Computed values

Experiment gives unstrained MnSeO4 (α, NiSO4 type, Cmcm) a density of 4.311 g/cm³ (X-ray density).
Task: estimate the DFT-r2SCAN result for orthorhombic MnSeO4 (Cmcm, No. 63) (biaxial ε_∥ = -2.25%, (001) plane).
Answer: cell parameter a 5.448 Å, unit cell dimension b 8.163 Å, length of lattice vector c 6.949 Å, density 4.254 g/cm^3, average nearest-neighbor distance ⟨d_NN⟩ 1.724 Å and minimum distance from O to its nearest neighbors 1.637 Å

Q: What does DFT-r2SCAN give for trigonal KYFeCl6 (P312, No. 149)?
A: The cell parameter a is 6.661 Å, the length of lattice vector c is 6.813 Å, the density is 2.515 g/cm^3 and the average nearest-neighbor distance ⟨d_NN⟩ is 2.579 Å.

Task: estimate the DFT-r2SCAN result for monoclinic V5Se2S2 (C2/m, No. 12).
Answer: cell parameter a 12.71 Å, unit cell dimension b 3.245 Å, length of lattice vector c 8.879 Å, density 5.913 g/cm^3, average nearest-neighbor distance ⟨d_NN⟩ 2.381 Å and conventional unit-cell parameter β 133.0 deg

As measured, unstrained ZrRuSi (P-62m) has a = 6.684, c = 3.672 Å.
Q: What does DFT-r2SCAN give for ZrRuSi (P-62m) (+3% uniaxial strain along [11-20])?
A: The cell parameter a is 6.705 Å, the length of lattice vector c is 3.655 Å, the density is 7.585 g/cm^3, the average nearest-neighbor distance ⟨d_NN⟩ is 2.576 Å, the minimum distance from Zr to its nearest neighbors is 2.726 Å and the longest Zr–neighbour distance in the first coordination sphere is 3.072 Å.